Relaxed structures from a DFT study of interstitial Pd in Pb2ZrTiO6 (R3m)

They can include metastable forms and reference structures, such as a clean host or a free molecule. Learned potentials proposed many of the starting structures, and made any amorphous part.

A periodic cell (O36Pb12PdTi6Zr6, charge +2), relaxed in r2SCAN with forces of up to 0.21 eV/Å left:
61
Lattice="5.7339 -6.621 -4.7477 -2.867 8.2762 -4.7477 5.7339 6.621 4.7477" pbc="T T T"
O 4.203 2.472 -7.608
Pd 1.415 4.127 -6.404
Ti 2.967 1.58 -6.298
O 4.271 0.778 -5.287
O 7.163 5.742 -5.326
O 1.387 5.816 -5.27
O 4.361 5.779 -5.269
O 5.627 -1.713 -5.201
O 2.822 3.233 -5.236
Pb 3.089 -1.607 -4.889
Pb 5.767 3.458 -4.86
Zr 5.789 0.084 -3.888
Zr 2.882 4.955 -3.927
Zr 8.582 5.028 -3.867
Pb 6.259 -3.024 -3.055
O 4.18 -0.795 -2.858
O 5.678 1.798 -2.878
O 6.985 4.192 -2.863
O 2.804 6.693 -2.878
O 8.532 6.768 -2.874
O 4.207 9.02 -2.859
O 7.235 -0.845 -2.809
O 4.282 4.024 -2.846
O 1.288 4.17 -2.787
O 1.515 9.018 -2.826
O 7.171 9.061 -2.789
Pb 8.745 1.616 -2.477
Pb 3.085 1.761 -2.547
Pb 0.188 6.537 -2.531
Pb 5.811 6.686 -2.447
Ti 0.051 3.31 -1.555
Ti 2.819 -1.558 -1.524
Ti 8.66 -1.648 -1.506
Ti 5.779 3.328 -1.531
Ti 2.834 8.279 -1.546
O 4.294 2.443 -0.588
O 7.134 2.484 -0.559
O 1.437 7.375 -0.587
O 7.191 7.365 -0.558
O 2.791 -0.012 -0.518
O 8.58 -0.018 -0.534
O 10.033 2.432 -0.528
O 1.36 2.477 -0.472
O 5.586 4.948 -0.535
O 4.272 7.436 -0.527
O 2.846 9.892 -0.509
O 4.289 12.39 -0.537
Pb 3.124 5.072 -0.199
Pb 5.831 -0.072 -0.12
Pb 0.115 0.142 -0.11
Pb 5.298 9.727 0.037
Zr 2.97 1.628 0.85
Zr 8.54 1.645 0.76
Zr 5.837 6.596 0.854
O 2.896 3.414 1.863
O 8.599 3.374 1.934
O 7.197 5.631 1.938
O 4.223 5.774 1.892
O 5.663 8.329 1.953
O 4.265 10.701 1.988
Pb 5.792 3.393 2.292

A periodic cell (O36Pb12PdTi6Zr6, charge +4), relaxed in r2SCAN with forces of up to 0.16 eV/Å left:
61
Lattice="5.7339 -6.621 -4.7477 -2.867 8.2762 -4.7477 5.7339 6.621 4.7477" pbc="T T T"
O 4.143 2.588 -7.56
Ti 2.951 1.556 -6.255
Pd 1.285 4.062 -6.304
O 4.307 0.83 -5.263
O 4.291 5.665 -5.344
O 7.095 5.694 -5.31
O 5.601 -1.689 -5.24
O 2.707 3.209 -5.168
O 1.335 5.762 -5.218
Pb 5.749 3.482 -4.872
Pb 3.002 -1.568 -4.838
Zr 5.752 0.057 -3.875
Zr 2.873 4.968 -3.871
Zr 8.551 5.087 -3.913
O 4.342 3.985 -2.894
O 8.642 6.789 -2.871
O 4.158 9.091 -2.926
O 7.133 -0.985 -2.783
O 4.16 -0.84 -2.826
O 5.736 1.713 -2.771
O 7.093 4.084 -2.841
O 2.923 6.717 -2.827
Pb 6.293 -3.104 -2.722
O 1.372 4.197 -2.68
O 7.101 9.034 -2.718
O 1.48 9.091 -2.684
Pb 2.987 1.809 -2.557
Pb 8.527 1.823 -2.538
Pb 0.095 6.419 -2.508
Pb 5.761 6.745 -2.438
Ti 8.727 -1.598 -1.56
Ti 2.793 8.227 -1.596
Ti 2.808 -1.539 -1.52
Ti 0.042 3.314 -1.459
Ti 5.734 3.341 -1.529
O 10.007 2.419 -0.602
O 4.247 2.502 -0.556
O 5.558 4.979 -0.561
O 4.438 7.607 -0.558
O 4.251 12.446 -0.554
O 8.448 -0.061 -0.52
O 2.752 -0.018 -0.465
O 1.349 2.459 -0.455
O 7.119 2.503 -0.537
O 7.268 7.256 -0.547
O 1.529 7.362 -0.499
O 3.039 9.913 -0.493
Pb 5.915 -0.047 -0.214
Pb 3.023 4.956 -0.193
Pb 0.175 0.159 -0.094
Pb 5.24 9.686 0.068
Zr 8.553 1.629 0.726
Zr 2.97 1.6 0.862
Zr 5.804 6.567 0.858
O 2.793 3.434 1.827
O 5.749 8.417 1.815
O 4.361 10.707 1.85
O 7.209 5.646 1.926
O 4.179 5.792 1.91
O 8.563 3.326 1.98
Pb 5.906 3.231 2.268

A periodic cell (O36Pb12PdTi6Zr6), relaxed in r2SCAN with forces of up to 0.10 eV/Å left:
61
Lattice="5.7339 -6.621 -4.7477 -2.867 8.2762 -4.7477 5.7339 6.621 4.7477" pbc="T T T"
O 4.237 2.433 -7.642
Pb 3.338 4.775 -7.155
Ti 2.849 1.652 -6.286
O 4.434 0.915 -5.287
O 3.02 3.288 -5.285
O 7.109 5.813 -5.181
O 4.293 5.897 -5.208
O 1.311 5.776 -5.143
Pb 5.669 3.199 -4.832
Pd 4.427 -2.528 -4.117
Zr 8.602 4.958 -3.969
Zr 5.749 -0.025 -3.927
Zr 2.827 4.973 -3.896
O 4.3 8.853 -2.958
O 7.281 -0.893 -2.875
O 4.447 4.029 -2.905
O 5.836 1.69 -2.797
O 1.516 3.885 -2.845
O 7.227 3.993 -2.781
O 1.562 8.985 -2.827
O 4.247 -0.885 -2.725
O 0.165 1.616 -2.683
O 2.944 6.585 -2.675
O 8.723 6.61 -2.68
O 7.219 8.998 -2.75
Pb 2.763 1.665 -2.575
Pb -0.163 6.569 -2.593
Pb 5.495 6.74 -2.608
Pb 8.429 1.668 -2.513
O 5.367 11.341 -2.361
Ti 2.911 -1.682 -1.576
Ti 0.086 3.286 -1.627
Ti 8.685 -1.612 -1.493
Ti 5.664 3.29 -1.546
Ti 2.845 8.276 -1.508
O 0.334 5.114 -0.735
Pb 8.119 5.157 -0.657
O 2.727 0.036 -0.607
O 8.526 0.026 -0.561
O 10.101 2.394 -0.587
O 5.716 4.949 -0.573
O 3.082 9.991 -0.619
O 4.316 2.474 -0.547
O 7.145 2.483 -0.469
O 1.478 2.575 -0.471
O 4.41 7.532 -0.536
O 7.306 7.446 -0.41
O 1.574 7.605 -0.361
O 4.195 12.642 -0.432
Pb 5.655 9.977 -0.339
Pb 0.216 0 -0.226
Pb 5.944 0.009 -0.161
Pb 2.747 4.884 -0.127
Zr 2.984 1.596 0.826
Zr 8.682 1.713 0.863
Zr 5.682 6.63 0.871
O 7.205 5.573 1.833
O 4.509 10.748 1.864
O 2.842 3.339 1.959
O 4.266 5.724 1.983
Pb 5.887 3.412 2.185

A periodic cell (O36Pb12PdTi6Zr6, charge +1, atomic moments summing to 1 μB), relaxed in r2SCAN with forces of up to 0.27 eV/Å left:
61
Lattice="5.7339 -6.621 -4.7477 -2.867 8.2762 -4.7477 5.7339 6.621 4.7477" pbc="T T T"
O 4.257 2.443 -7.622
O 3.045 0.001 -7.478
Pb 3.356 4.799 -7.108
Ti 2.844 1.661 -6.284
O 5.864 -1.645 -5.333
O 4.437 0.914 -5.303
O 2.992 3.275 -5.267
O 7.218 5.837 -5.289
O 4.384 5.808 -5.206
O 1.439 5.862 -5.175
Pb 5.644 3.246 -4.827
Pd 4.319 -2.505 -4.01
Zr 8.596 4.966 -3.992
Zr 5.73 0.006 -3.888
Zr 2.828 4.924 -3.873
O 7.249 -0.922 -2.854
O 5.882 1.749 -2.853
O 4.44 4.026 -2.881
O 4.294 8.941 -2.897
O 1.439 4.001 -2.797
O 7.206 4.076 -2.786
O 3.033 6.635 -2.788
O 1.55 8.935 -2.836
O 7.278 8.968 -2.832
O 4.228 -0.754 -2.702
Pb 5.48 6.692 -2.589
Pb 2.74 1.587 -2.522
Pb 8.449 1.715 -2.501
Pb -0.157 6.613 -2.522
Ti 0.055 3.275 -1.609
Ti 2.933 -1.655 -1.474
Ti 8.683 -1.617 -1.496
Ti 5.665 3.262 -1.532
Ti 2.841 8.274 -1.507
Pb 8.122 5.159 -0.744
O 8.544 -0.007 -0.557
O 4.335 2.42 -0.559
O 10.111 2.365 -0.571
O 5.729 4.938 -0.557
O 4.406 7.514 -0.565
O 3.012 9.914 -0.557
O 2.756 -0.006 -0.529
O 1.43 2.44 -0.522
O 7.186 2.497 -0.529
O 7.291 7.423 -0.464
O 4.339 12.429 -0.493
O 1.578 7.422 -0.447
Pb 5.588 9.907 -0.176
Pb 5.828 -0.09 -0.115
Pb 0.129 0.12 -0.137
Pb 2.776 4.996 -0.084
Zr 3 1.622 0.845
Zr 8.627 1.631 0.851
Zr 5.694 6.619 0.863
O 2.854 3.355 1.92
O 4.214 5.712 1.892
O 7.159 5.668 1.935
O 5.835 8.339 1.91
O 4.435 10.695 1.877
O 8.518 3.281 2.089
Pb 5.925 3.513 2.194

A periodic cell (O36Pb12PdTi6Zr6, charge +3, atomic moments summing to 0.9 μB), relaxed in r2SCAN with forces of up to 0.12 eV/Å left:
61
Lattice="5.7339 -6.621 -4.7477 -2.867 8.2762 -4.7477 5.7339 6.621 4.7477" pbc="T T T"
O 4.176 2.523 -7.574
Pd 1.352 4.099 -6.359
Ti 2.945 1.563 -6.263
O 4.284 0.81 -5.264
O 4.308 5.715 -5.335
O 7.121 5.713 -5.304
O 5.595 -1.698 -5.219
O 2.763 3.224 -5.2
O 1.361 5.796 -5.246
Pb 5.746 3.471 -4.857
Pb 3.027 -1.586 -4.849
Zr 5.762 0.063 -3.878
Zr 2.872 4.964 -3.893
Zr 8.557 5.058 -3.886
Pb 6.298 -3.057 -2.854
O 4.32 4.015 -2.873
O 2.89 6.716 -2.863
O 8.598 6.77 -2.858
O 4.185 9.075 -2.879
O 7.186 -0.929 -2.81
O 4.158 -0.8 -2.834
O 5.7 1.752 -2.824
O 7.046 4.12 -2.841
O 1.504 9.05 -2.764
O 7.142 9.048 -2.757
O 1.321 4.201 -2.72
Pb 3.051 1.76 -2.552
Pb 8.606 1.775 -2.503
Pb 0.125 6.462 -2.493
Pb 5.758 6.72 -2.425
Ti 2.814 8.254 -1.555
Ti 2.804 -1.552 -1.52
Ti 8.702 -1.616 -1.519
Ti 0.05 3.305 -1.489
Ti 5.744 3.338 -1.524
O 10.008 2.417 -0.573
O 4.259 2.474 -0.576
O 1.474 7.359 -0.556
O 8.491 -0.051 -0.505
O 2.75 -0.011 -0.497
O 7.128 2.497 -0.547
O 5.571 4.961 -0.542
O 7.221 7.308 -0.545
O 4.347 7.514 -0.529
O 2.925 9.89 -0.491
O 4.267 12.407 -0.546
O 1.343 2.48 -0.436
Pb 3.063 5.001 -0.179
Pb 5.876 -0.075 -0.139
Pb 0.141 0.159 -0.084
Pb 5.277 9.712 0.063
Zr 8.545 1.633 0.746
Zr 2.964 1.6 0.864
Zr 5.8 6.586 0.876
O 2.838 3.42 1.843
O 8.587 3.356 1.949
O 7.196 5.631 1.931
O 4.195 5.77 1.919
O 5.713 8.374 1.897
O 4.291 10.673 1.917
Pb 5.856 3.283 2.289

A periodic cell (O36Pb12PdTi6Zr6, charge +4), relaxed in r2SCAN with forces of up to 0.13 eV/Å left:
61
Lattice="5.7339 -6.621 -4.7477 -2.867 8.2762 -4.7477 5.7339 6.621 4.7477" pbc="T T T"
O 4.144 2.495 -7.575
Ti 2.913 1.795 -6.301
O 5.441 -1.605 -5.383
O 1.503 5.861 -5.353
O 4.377 5.621 -5.33
O 7.254 5.826 -5.32
Pb 3.226 -1.115 -5.245
O 4.263 0.897 -5.196
O 2.699 3.285 -5.247
Pb 5.796 3.313 -4.874
Pb 0.058 3.444 -4.867
Zr 5.846 -0.001 -3.898
Zr 8.655 4.917 -3.885
Zr 2.91 4.969 -3.909
O 7.169 -1.121 -2.863
O 4.138 -0.787 -2.933
O 7.02 4.107 -2.877
O 1.22 4.273 -2.884
O 2.822 6.727 -2.876
O 1.496 9.113 -2.879
O 0.197 1.713 -2.753
O 5.793 1.707 -2.831
O 4.307 4.009 -2.793
O 7.176 8.799 -2.818
O 4.195 9.056 -2.84
Pb 2.977 1.53 -2.639
O 8.691 6.518 -2.625
Pb 0.213 6.582 -2.579
Pb 5.763 -3.154 -2.537
Pb 8.69 1.758 -2.484
Pb 5.959 6.619 -2.471
Pb 2.457 11.221 -2.385
Ti 5.637 3.23 -1.649
Ti 2.888 -1.678 -1.477
Ti 8.593 -1.635 -1.51
Ti 0.032 3.247 -1.527
Ti 2.96 8.16 -1.542
O 2.707 0.006 -0.604
O 4.331 2.362 -0.59
O 1.474 7.351 -0.566
O 2.718 9.9 -0.593
O 8.494 -0.095 -0.481
O 10.136 2.265 -0.534
O 7.175 2.465 -0.502
O 7.254 7.264 -0.488
O 4.336 7.46 -0.529
O 1.456 2.742 -0.438
O 5.688 4.849 -0.425
O 4.471 12.318 -0.384
Pb 5.774 0.083 -0.083
Pb 2.98 4.876 -0.085
Zr 2.787 1.596 0.76
Pd 7.131 4.051 0.753
Zr 8.674 1.546 0.871
Zr 5.695 6.691 0.882
O 8.609 3.342 1.937
O 3.13 3.362 1.872
O 4.249 10.443 1.912
O 7.114 5.611 2.004
O 4.146 5.906 1.962
Pb 5.7 6.532 4.475

A periodic cell (O36Pb12PdTi6Zr6), relaxed in r2SCAN with forces of up to 0.21 eV/Å left:
61
Lattice="5.7339 -6.621 -4.7477 -2.867 8.2762 -4.7477 5.7339 6.621 4.7477" pbc="T T T"
O 3.133 0.014 -7.559
O 4.156 2.532 -7.638
Ti 2.81 1.664 -6.32
Pd 1.43 4.223 -6.254
O 4.328 0.868 -5.299
O 4.342 5.75 -5.29
O 5.571 -1.696 -5.234
O 2.916 3.186 -5.169
O 7.163 5.886 -5.22
O 1.384 6.198 -5
Pb 2.928 -1.577 -4.834
Pb 5.576 3.38 -4.815
Zr 5.695 0.075 -3.911
Zr 2.796 5.006 -3.904
Zr 8.535 4.962 -3.877
O 7.165 8.558 -3.055
Pb 6.194 -3.077 -3.023
O 7.211 -0.883 -2.888
O 4.307 4.025 -2.86
O 4.18 -0.826 -2.827
O 5.807 1.779 -2.85
O 1.354 4.162 -2.751
O 7.019 4.187 -2.801
O 3.075 6.711 -2.809
O 1.481 8.925 -2.848
O 4.212 9.14 -2.833
Pb 2.865 1.849 -2.504
Pb -0.147 6.545 -2.518
Pb 5.667 6.595 -2.5
Pb 8.544 1.577 -2.428
Ti 2.782 8.234 -1.551
Ti 8.646 -1.668 -1.489
Ti 2.893 -1.551 -1.461
Ti -0.001 3.307 -1.544
Ti 5.762 3.307 -1.48
O 8.428 0.01 -0.593
O 2.665 0.094 -0.593
O 4.321 2.414 -0.564
O 7.215 7.335 -0.56
O 10.096 2.371 -0.514
O 7.18 2.522 -0.522
O 1.433 2.602 -0.477
O 5.596 4.926 -0.489
O 1.494 7.352 -0.534
O 4.308 7.472 -0.501
O 2.857 9.907 -0.537
O 4.311 12.397 -0.544
Pb 5.842 -0.012 -0.111
Pb 2.993 5.084 -0.135
Pb 5.293 9.676 -0.015
Zr 2.937 1.631 0.856
Zr 8.688 1.603 0.877
Zr 5.776 6.586 0.886
O 2.905 3.41 1.9
O 8.559 3.387 1.916
O 7.2 5.638 1.899
O 4.179 5.831 1.926
O 5.834 8.34 1.945
O 4.318 10.647 1.941
Pb 5.98 3.305 2.254
Pb 5.807 6.591 4.597

A periodic cell (O36Pb12PdTi6Zr6, charge +4), relaxed in r2SCAN with forces of up to 0.25 eV/Å left:
61
Lattice="5.7339 -6.621 -4.7477 -2.867 8.2762 -4.7477 5.7339 6.621 4.7477" pbc="T T T"
O 4.104 2.579 -7.598
O 3.011 0.093 -7.511
Ti 2.822 1.644 -6.283
O 4.462 0.998 -5.298
O 5.739 -1.644 -5.201
O 2.985 3.331 -5.242
O 4.299 5.81 -5.207
O 7.145 5.847 -5.199
O 1.372 5.863 -5.214
O 1.686 0.8 -4.971
Pb 5.53 3.194 -4.912
Zr 2.775 5.013 -3.996
Zr 5.565 0.011 -3.855
Zr 8.537 4.926 -3.854
O 3.994 -0.684 -2.812
Pb 2.506 1.067 -2.823
O 5.809 1.788 -2.822
O 3.013 6.756 -2.85
O 4.121 9.197 -2.835
O 7.108 -0.828 -2.744
O 1.414 4.14 -2.7
O 7.11 4.142 -2.703
O 4.348 4.156 -2.749
Pb 5.923 -3.452 -2.568
O 1.4 9.014 -2.636
O 7.112 8.981 -2.585
Pb 8.394 1.544 -2.486
Pb -0.142 6.49 -2.459
Pb 5.537 6.493 -2.53
Pd 2.894 3.356 -1.589
Ti -0.157 3.275 -1.499
Ti 5.826 3.276 -1.505
Ti 2.821 8.261 -1.524
Ti 2.821 -1.756 -1.446
Ti 8.614 -1.705 -1.385
O 4.442 7.547 -0.58
O 2.664 0.003 -0.483
O 8.441 -0.005 -0.461
O 7.172 2.518 -0.476
O 1.427 2.558 -0.48
O 5.808 4.972 -0.49
O 2.957 9.905 -0.47
O 4.251 12.432 -0.48
O 4.33 2.507 -0.445
O 10.067 2.475 -0.414
O 1.655 7.298 -0.357
Pb 8.4 4.82 -0.175
Pb 0.172 -0.135 -0.148
Pb 5.873 -0.036 -0.096
Pb 5.564 9.751 -0.131
Pb 2.54 5.208 0.225
Zr 5.568 6.538 0.839
Zr 2.895 1.586 0.907
Zr 8.658 1.602 0.939
O 2.693 3.43 1.939
O 8.465 3.433 1.948
O 4.017 5.817 1.897
O 5.798 8.354 1.944
O 7.091 5.793 2.031
O 4.418 10.754 1.971
Pb 5.866 3.16 2.262

A periodic cell (O78Pb26PdTi13Zr13, charge +4), relaxed in r2SCAN:
131
Lattice="11.4679 -3.3105 4.7477 8.6009 1.6552 -9.4954 2.867 8.2762 9.4954" pbc="T T T"
O 9.982 2.492 -7.629
Ti 8.645 1.643 -6.272
O 7.223 0.79 -5.336
O 12.968 0.842 -5.292
O 10.089 0.879 -5.321
O 8.511 3.319 -5.33
Pb 11.601 3.288 -4.801
Zr 11.532 0.011 -3.861
Zr 17.257 0.016 -3.87
Zr 8.715 4.903 -3.913
O 13.007 -0.892 -2.862
O 18.739 -0.921 -2.877
O 15.7 -0.838 -2.892
O 5.774 1.823 -2.937
O 11.526 1.77 -2.877
O 10.153 4.048 -2.861
O 12.841 4.139 -2.881
O 7.052 4.206 -2.887
O 17.285 1.75 -2.846
Pb 8.774 1.565 -2.467
Pb 14.416 1.681 -2.531
Pb 11.624 6.613 -2.464
Ti 14.375 -1.676 -1.531
Ti 5.844 3.188 -1.536
Ti 11.502 3.342 -1.511
Ti 17.223 3.341 -1.5
O 2.791 0.013 -0.566
O 14.329 -0.031 -0.574
O 4.44 2.313 -0.587
O 10.12 2.429 -0.56
O 7.244 2.503 -0.574
O 12.956 2.518 -0.608
O 15.801 2.459 -0.577
O 11.447 4.977 -0.573
O 12.95 7.401 -0.584
O 10.085 7.492 -0.552
O 8.611 0.014 -0.541
O 18.636 2.514 -0.522
O 17.15 4.963 -0.536
Pb 5.855 0.037 -0.068
Pb 11.489 -0.013 -0.131
Pb 17.366 0.081 -0.12
Pb 8.687 5.041 -0.06
Pb 14.466 5.061 -0.114
Pb 0.075 0.007 -0.03
Zr 14.28 1.612 0.708
Zr 2.957 1.613 0.858
Zr 8.67 1.7 0.876
Zr 11.516 6.632 0.866
O 12.769 0.811 1.772
O 20.073 3.403 1.831
O 2.946 3.469 1.788
O 13.007 5.679 1.848
O 18.695 5.655 1.843
O 11.577 -1.564 1.924
O 4.395 0.724 1.912
O 7.105 0.824 1.858
O 10.113 0.751 1.95
O 8.62 3.442 1.861
O 7.268 5.746 1.862
O 9.975 5.785 1.876
O 15.678 5.753 1.867
O 11.571 8.386 1.867
O 15.744 0.765 1.992
O 14.311 3.328 1.958
Pb 17.829 3.554 1.99
Pb 8.582 -1.56 2.279
Pb 14.418 -1.612 2.287
Pb 11.561 3.345 2.287
Pb 5.839 3.368 2.264
Pb 8.655 8.294 2.294
Pb 14.404 8.394 2.306
Ti 11.453 -0.028 3.143
Pd 15.669 2.422 3.136
Ti 8.633 4.989 3.226
Ti 14.272 5.093 3.225
Ti 5.79 0.035 3.251
Ti 20.205 5.043 3.259
O 18.68 4.091 4.107
O 7.259 -0.756 4.181
O 10.146 -0.839 4.208
O 13.095 -0.628 4.151
O 17.12 1.584 4.248
O 5.762 1.677 4.181
O 11.672 1.682 4.176
O 4.307 4.144 4.194
O 10.031 4.109 4.168
O 15.704 4.119 4.216
O 7.182 4.155 4.154
O 12.867 4.234 4.173
O 8.613 6.622 4.193
O 20.05 6.646 4.167
O 14.347 6.657 4.188
Pb 8.6 1.677 4.711
Pb 5.83 6.655 4.683
Pb 11.498 6.715 4.716
Pb 17.289 6.659 4.689
Pb 13.878 1.449 4.811
Zr 5.789 3.338 5.612
Zr 17.225 3.314 5.626
Zr 11.413 3.421 5.607
Zr 8.639 8.297 5.604
O 7.273 2.388 6.609
O 12.999 2.443 6.556
O 9.978 2.458 6.643
O 5.788 5.067 6.639
O 17.239 5.089 6.571
O 4.389 7.345 6.621
O 7.107 7.442 6.639
O 10.118 7.417 6.645
O 12.813 7.5 6.642
O 15.715 2.546 6.737
O 11.498 5.105 6.662
Pb 11.415 0.026 7.05
Pb 14.444 4.907 7.007
Pb 8.632 5.064 7.063
Ti 14.418 1.671 8.008
Ti 5.752 6.65 7.976
Ti 11.51 6.63 8.018
O 12.912 0.814 8.876
O 14.236 3.311 8.943
O 15.806 5.737 8.908
O 7.179 5.809 8.939
O 10.053 5.806 8.94
O 18.666 5.77 8.888
O 12.924 5.824 8.965
Pb 11.655 3.364 9.346
Zr 8.601 5.022 10.368
Zr 14.396 4.978 10.37
O 12.814 4.118 11.362
O 8.709 6.722 11.42

A periodic cell (O78Pb26PdTi13Zr13, charge +4), relaxed in r2SCAN:
131
Lattice="11.4679 -3.3105 4.7477 8.6009 1.6552 -9.4954 2.867 8.2762 9.4954" pbc="T T T"
O 9.899 2.543 -7.654
Ti 8.624 1.642 -6.27
O 10.123 0.921 -5.353
O 12.97 0.746 -5.32
O 7.262 0.755 -5.294
O 8.567 3.324 -5.338
Pb 11.442 3.256 -4.816
Zr 11.517 -0.027 -3.885
Zr 17.242 -0.01 -3.89
Zr 8.577 4.943 -3.907
O 15.613 -0.73 -2.91
O 5.855 1.784 -2.89
O 11.501 1.769 -2.899
O 17.263 1.779 -2.897
O 10.116 4.102 -2.903
O 7.048 4.181 -2.85
O 12.927 -0.945 -2.785
O 18.674 -0.942 -2.844
O 12.779 4.182 -2.838
Pb 14.406 1.528 -2.556
Pb 8.73 1.535 -2.502
Pb 11.331 6.472 -2.477
Ti 14.37 -1.673 -1.515
Ti 5.902 3.317 -1.528
Ti 11.451 3.291 -1.526
Ti 17.223 3.285 -1.541
O 15.92 -2.298 -0.581
O 2.725 0.014 -0.638
O 8.551 -0.006 -0.582
O 14.335 0.038 -0.604
O 4.34 2.518 -0.563
O 10.023 2.453 -0.608
O 15.783 2.466 -0.624
O 11.352 4.972 -0.573
O 17.117 4.983 -0.583
O 10.051 7.523 -0.552
O 7.191 2.526 -0.507
O 12.891 2.568 -0.547
O 18.664 2.598 -0.549
O 12.955 7.359 -0.548
Pb 11.466 -0.18 -0.128
Pb 17.171 -0.131 -0.116
Pb 5.747 -0.048 -0.064
Pb 8.669 4.901 -0.051
Pb 14.322 4.944 -0.101
Zr 14.331 1.742 0.704
Zr 8.627 1.632 0.868
Zr 2.886 1.66 0.86
Zr 11.459 6.613 0.876
Zr 17.19 6.592 0.854
O 4.349 0.68 1.84
O 10.158 0.673 1.821
O 14.441 3.44 1.798
Pb 14.068 -2.291 1.923
O 11.659 -1.604 1.865
O 15.822 0.808 1.897
O 7.06 0.861 1.878
O 2.928 3.39 1.93
O 8.719 3.39 1.892
O 20.151 3.4 1.883
O 12.921 5.645 1.902
O 7.241 5.679 1.901
O 18.679 5.683 1.852
O 9.916 5.827 1.896
O 15.64 5.834 1.915
O 11.576 8.384 1.866
O 12.883 0.876 1.967
Pb 8.454 -1.758 2.252
Pb 17.188 3.236 2.294
Pb 5.767 3.294 2.256
Pb 11.479 3.314 2.281
Pb 8.651 8.238 2.297
Pb 14.34 8.313 2.292
Pd 14.363 0.066 3.075
Ti 5.75 0 3.228
Ti 11.339 0.007 3.211
Ti 8.609 4.972 3.25
Ti 14.341 5.012 3.162
Ti 20.065 4.95 3.237
O 12.991 3.954 4.147
O 10.089 -0.921 4.181
O 7.217 -0.729 4.175
O 12.908 -0.699 4.23
O 11.292 1.649 4.165
O 5.675 1.665 4.17
O 17.226 1.67 4.171
O 7.197 4.112 4.173
O 15.713 4.062 4.201
O 18.625 4.14 4.177
O 4.352 4.259 4.2
O 10.101 4.255 4.201
O 8.51 6.644 4.184
O 14.233 6.589 4.198
O 19.918 6.633 4.17
Pb 5.734 6.465 4.578
Pb 8.526 1.631 4.657
Pb 11.503 6.622 4.679
Pb 17.291 6.602 4.69
Pb 14.412 2.118 4.794
Zr 5.704 3.278 5.616
Zr 11.399 3.297 5.581
Zr 17.304 3.327 5.613
Zr 8.655 8.284 5.616
O 13.024 2.43 6.539
O 7.254 2.447 6.596
O 15.692 2.474 6.587
O 5.878 5.096 6.61
O 11.675 5.062 6.612
O 10.081 7.301 6.643
O 4.329 7.362 6.618
O 12.762 7.542 6.595
O 6.958 7.608 6.553
O 9.923 2.551 6.674
O 17.34 5.075 6.664
Pb 11.55 -0.094 6.994
Pb 8.52 4.825 6.996
Pb 14.184 4.947 6.974
Ti 14.337 1.594 7.985
Ti 5.71 6.518 8.013
Ti 11.417 6.612 7.969
O 12.912 0.829 8.909
O 14.288 3.341 8.864
O 7.222 5.902 8.924
O 13.04 5.949 8.895
O 10.123 5.725 8.952
O 15.991 5.78 9.149
Pb 11.331 3.196 9.401
Pb 2.893 8.228 9.411
Zr 14.2 4.869 10.303
O 12.735 4.171 11.402
O 8.754 6.711 11.359

A periodic cell (O36Pb12PdTi6Zr6), relaxed in r2SCAN:
61
Lattice="5.7339 -6.621 -4.7477 -2.867 8.2762 -4.7477 5.7339 6.621 4.7477" pbc="T T T"
O 4.298 2.397 -7.497
O 1.519 2.79 -7.237
Ti 2.814 1.714 -6.218
O 7.109 5.328 -5.5
O 1.401 5.699 -5.315
O 5.659 -1.674 -5.236
O 4.289 0.768 -5.229
O 4.331 5.752 -5.238
O 3.063 3.263 -5.14
Pb 2.997 -1.521 -4.899
Pb 5.641 3.359 -4.876
Zr 2.746 4.932 -3.889
Zr 8.517 5.021 -3.93
Pd 7.175 7.547 -3.853
Zr 5.796 0.009 -3.845
O 2.889 6.699 -2.861
O 4.187 -0.861 -2.839
O 7.246 -0.899 -2.792
O 5.581 1.716 -2.77
O 1.286 4.037 -2.828
O 7.082 4.011 -2.821
O 4.315 4.119 -2.775
O 1.52 9.069 -2.775
O 4.235 9.061 -2.817
O 8.687 6.62 -2.669
Pb 5.89 -3.338 -2.504
Pb 3.115 1.733 -2.549
Pb 8.75 1.85 -2.52
Pb 5.28 6.346 -2.426
Pb -0.183 6.792 -2.449
Ti 2.928 -1.698 -1.548
Ti 8.645 -1.688 -1.477
Ti 5.807 3.259 -1.474
Ti -0.005 3.385 -1.515
Ti 2.812 8.304 -1.471
Pb 0.432 0.241 -0.734
O 8.552 -0.06 -0.487
O 2.864 -0.041 -0.508
O 7.114 2.396 -0.492
O 1.355 2.469 -0.511
O 4.279 2.499 -0.505
O 9.978 2.516 -0.525
O 5.747 4.9 -0.475
O 4.238 7.356 -0.5
O 1.408 7.452 -0.515
O 4.297 12.361 -0.54
O 7.217 7.49 -0.415
O 3.014 9.81 -0.42
Pb 5.563 9.964 -0.129
Pb 5.887 0.024 -0.027
Pb 2.883 4.921 0.011
Zr 5.757 6.623 0.798
Zr 2.912 1.629 0.876
Zr 8.654 1.707 0.914
O 2.702 3.386 1.848
O 8.498 3.473 1.869
O 4.267 5.615 1.949
O 4.291 10.658 1.916
O 7.16 5.774 2.014
O 5.564 8.285 1.984
Pb 5.812 3.395 2.193
